1. trigonal MoWN2 [P3m1, No. 156], (0001) in-plane biaxial strain of -1.5%: PBE volume 10 Å³/atom
2. 6H-ZnS [P6_3mc, No. 186], -3% [0001] uniaxial strain: PBE volume 20 Å³/atom; vs experiment: unstrained ZnS (4-layer polytype, P63mc): volume 19.81 Å³/atom (diffraction)